DFT results

PdCrSe4 [P2/m, #10], (010)-layered antiferromagnetic order by r²SCAN+rVV10 => computed Eg 0.00 eV
Cd5HgS3Se3 [P3m1] by SevenNet-l3i5 (machine-learned potential) => G_VRH 14.36 GPa, VRH-averaged elastic modulus E 39.26 GPa, single-crystal elastic constant C11 69.04 GPa, single-crystal elastic constant C12 41.85 GPa, single-crystal elastic constant C13 35.38 GPa, single-crystal elastic constant C33 78.75 GPa
Zr2Hf2PtSe10 [P3m1, #156], ε = +1.5% along [11-20], all other strain components zero by HSE06 => computed minimum vertical band gap 1.402 eV
Sr2AsF [R-3m, #166] by HSE06 => average electron effective mass 0.30 mₑ
Sr3Ni2O5 [Immm, #71] by PBEsol => magnetic moment per atom 0.08 Bohr magnetons per atom
YScAu2Si2 [P3m1, #156] by PET-MAD-S 1.6 (machine-learned potential) => compression modulus 103 GPa
anatase HfO2 [I41/amd, #141] by LDA (VWN) => computed minimum vertical band gap 4.530 eV [expt.: HfO2 (monoclinic, P21/c): smallest direct gap = 5.61 eV (powder, 300 K, diffuse reflectance)]
CSi7 [P-4m2, #115] by PBEsol => atomic volume 17.3 Å^3/atom